vdW-DF-C09 gives Co2NiAl [Fm-3m, #225] a mean density of states in a window of roughly ±0.2 eV centred on E_F of 1.047 states/eV per atom, an average band velocity magnitude at E_F of 1.972 10⁵ m/s, a spin polarization near the Fermi level of -57.87 % and a largest atomic spin magnetic moment of 0.892 μB.
LAK gives Ag2Te2Se [C2/m, #12] (-4.5% biaxial strain in the (001) plane, other dimensions held) a computed bandgap energy of 0.0 eV.
WC gives LaMnAl6 [P4/mmm, #123] (spins ferromagnetic) a total magnetic moment per atom of 0.3 μ_B/atom.
mTASK gives SrSnO3 [Imma, #74] (remark: doubtful) a harmonic average of the effective mass of holes over crystal directions of 1.614 m₀.
PBEsol predicts that Cs2AgBiBr6 [Fm-3m] (at 3 GPa) (remark: without LO-TO splitting) has an ω_max(Γ) of 206 cm⁻¹. Experiment gives Cs2AgBiBr6 (Fm-3m) at ambient pressure a highest zone-centre phonon of 175 cm⁻¹ (single crystal, Raman spectroscopy at 532 nm).
PBEsol gives CuZr2Sb3 [P-4m2] (+2% biaxial strain in the (001) plane) an atomic volume of 22 Å³/atom. In experiments on unstrained CuZr2Sb3 (P-4m2), the volume is 22.51 Å³/atom (diffraction).
M11-L predicts that TiMnSb [P4/nmm, #129] has a mean density of states in a window of roughly ±0.2 eV centred on E_F of 0.471 states/eV per atom.
PET-OMAD-S+D3(BJ) (machine-learned potential) predicts that MgV2O2F8 [C2/m, #12] (+1% biaxial strain in the (001) plane) has a strain energy per atom of 0.650 meV per atom and a mean in-plane stress σ_∥ (positive = tensile) of 0.724 GPa.
HSE06 predicts that SrPb5Te6 [C2/m] (+1.5% biaxial strain in the (001) plane) has an a of 8.147 Å, a b of 14.11 Å, a lattice parameter c of 7.926 Å, a density of 7.329 g/cm³, an average nearest-neighbour interatomic distance of 3.265 Å and a shortest Sr–neighbor distance in the first coordination shell of 3.326 Å.
SevenNet-l3i5+D3(BJ) (machine-learned potential) predicts that Sc2InGa2N5 [P-1, #2] has a formation enthalpy of -0.9 eV atom⁻¹.
HSE06 predicts that TaTi2Si2C5 [P3m1] has a mean density of states in a window of roughly ±0.2 eV centred on E_F of 0.285 states/eV per atom.
SevenNet-l3i5 (machine-learned potential) gives Cd4HgTe2Se3 [Cm, #8] (+3% biaxial strain in the (100) plane) an atomic volume of 34 Å³/atom.